EAM (force field) predicts that TiPt₉Cu₂ (No. 139) (I4/mmm order with 67% unlike pairs) has an average volume per atom of 14.4 A^3/atom.
MS2 predicts that Cs₂SrCdSb₂ (No. 115) has an average volume per atom of 41.4 A^3/atom.
PBEsol predicts that TaTiRu10 (Pmmm) has an average volume per atom of 13.9 A^3/atom.
optB88-vdW gives Mn₂C (No. 194) an average volume per atom of 8.9 A^3/atom.
r2SCAN+rVV10 gives AgGaS₂ (No. 156) an average volume per atom of 18.6 A^3/atom. As measured, AgGaS2 (I-42d) has a volume of 21.30 Å³/atom (diffraction).
PBEsol predicts that Cr₅NiSe₈ (No. 10) (remark: doubtful) has an average volume per atom of 17.9 A^3/atom.
PBEsol gives PbCdSn4S6 (P2/m) (at 6 GPa) an average volume per atom of 21.6 A^3/atom.
HSE06 gives ZrGe₃ (No. 63) an average volume per atom of 18.2 A^3/atom.
MACE-MPA-0 (machine-learned potential) predicts that FeMnNi₃ (No. 63) (remark: doubtful: it relaxed to a cell whose proportions differ from the given one's by over 8%) has an average volume per atom of 11.5 A^3/atom.
GFN1-xTB (tight binding) gives C₃Si (No. 51) (+4.5% biaxial strain in the (001) plane) an average volume per atom of 8.7 A^3/atom.
vdW-DF-cx gives AuAlSe₂ (No. 160) an average volume per atom of 25.7 A^3/atom.
PBEsol gives La₂IrIn₈ (No. 123) an average volume per atom of 24.4 A^3/atom. Measurements on it find a volume of 24.79 Å³/atom (293 K, diffraction).
PBEsol predicts that Ag₁₅P₄S₁₆Cl₃ (No. 220) (+3% biaxial strain in the (110) plane) (remark: doubtful: the cells may differ in a second way, such as a distortion that only some of them made, so their differences needn't come from the stated change) has an average volume per atom of 20.9 A^3/atom. Experimentally, unstrained Ag15P4S16Cl3 (I-43d) has a volume of 21.49 Å³/atom (diffraction).
MACE-MPA-0 (machine-learned potential) predicts that Pt₄NiAl₂Co₃ (No. 38) has an average volume per atom of 13.5 A^3/atom.
r2SCAN gives EuNiSn₃ (No. 107) (+1.6% biaxial strain in the (001) plane) an average volume per atom of 24.3 A^3/atom.
PET-OMat-S (machine-learned potential) gives TiRuPt₂Si₅ (No. 156) an average volume per atom of 16.2 A^3/atom.
rVV10 predicts that C₅H₃ClN₂O₂ (No. 1) (at 4 GPa) has an average volume per atom of 9.6 A^3/atom. Experiment gives C5H3ClN2O2 (P1) at ambient pressure a volume of 11.50 Å³/atom (100 K, diffraction).
PET-OMAD-S (machine-learned potential) predicts that cristobalite-type GeO₂ (No. 92) has an average volume per atom of 14.8 A^3/atom. Experiment gives GeO2 (P42/mnm) a volume of 9.22 Å³/atom (diffraction).
PBEsol gives La2CoPtO6 (P21/c) (spins ferromagnetic) an average volume per atom of 12.3 A^3/atom.
r2SCAN predicts that Sc₅AgSe₈ (No. 82) has an average volume per atom of 23.7 A^3/atom.
PET-OMat-S (machine-learned potential) predicts that CoPd₇ (No. 225) has an average volume per atom of 14.9 A^3/atom.
PET-OMat-S (machine-learned potential) predicts that BaPt₂B₂ (No. 139) has an average volume per atom of 18.2 A^3/atom.
PBEsol predicts that BeCuGaSe₃ (No. 9) (-0.5% biaxial strain in the (001) plane) has an average volume per atom of 19.7 A^3/atom.
optB88-vdW predicts that Sr₃C (No. 67) (at 1.5 GPa) has an average volume per atom of 33.4 A^3/atom.